Simulation summary

Crystal  Space group  Functional  Remark  Result  expt.
ordered Na₀.₅Li₀.₅AlO₂  R-3m  DFT-r2SCAN  -  hole self-trapping energy 0.80 eV; depth of the self-trapped hole's level 2.30 eV  -
AlOCl  Pmmn  r2SCAN+rVV10  -  volume 15 Å³/atom  volume = 16.71 Å³/atom (diffraction)
CsPbBr₃  R-3  DFT-HSE06  -  calculated band gap 4.3 eV  -
Th₂Ga  I4/mcm  DFT-PBE  -  density 10.64 g/cm³; energy above competing phases -18 meV/atom; cohesive energy 5.43 eV/atom; states at Fermi level 0.97 per eV per atom  -
AlGaN of 80% aluminum composition grown at 900 °C and Δμ(N) = −0.75 eV with 10^19.5 silicon atoms per cm³  -  HSE (32% exact exchange) defect energies with charge neutrality  the most electrons that any dose of the donor gives  log10 of the doping limit per cm³ 15.75  -
YBi3O4Cl4  Pmm2  r2SCAN+D4, averaged at 300 K  -  mean hole mass 1.46 mₑ  -
TlTeF₅  Pnma  DFT-r2SCAN  -  calculated band gap 5.0 eV  -
GaN (3C polytype, 32 µm layer, dopant conc. 2E+15 cm⁻³)  -  PBE bands corrected to HSE06 with PBE electron-phonon scattering, in energy-diffusion and device equations  -  breakdown voltage 2800 V  -
Ge: the Ge(001) surface with 1 O, 2 P and 2 H added, structure ecec07  -  Ours   (PBEsol)  -  energy from the start -3.18 eV  -
HfGeSe  P4/nmm  DFT-r2SCAN  -  density 9.70 g/cm³; cohesive energy 5.30 eV/atom; states at Fermi level 0.113 per eV per atom  density = 9.8 g/cm³ (tetragonal, X-ray density from lattice parameters)
GeSi alloy (Si content: 50%, B concentration: 10^20/cm³, growth: 900 °C in 10^−2.5 bar hydrogen, post-growth anneal: 400 °C)  -  Ours   (r2SCAN)  an upper limit  log10 of the compensating charge per cm³ 12  -
MoAl₁₂  Im-3  DFT-r2SCAN  -  calculated band gap 0.0 eV  -
Na₄OI₂  I4/mmm  DFT-HSE06  -  calculated band gap 3.7 eV  -
V₂CrB₆  P6/mmm  DFT-PBEsol  -  density 5.31 g/cm³; states at Fermi level 0.42 per eV per atom  -
Pd deposited on −2%-strained Pd(100) at 560 K and 5 ML/s  -  DFT-PBE  -  terrace barrier 0.703 eV  -
NdOsSi  Pnma  DFT-r2SCAN  -  volume 19 Å³/atom  -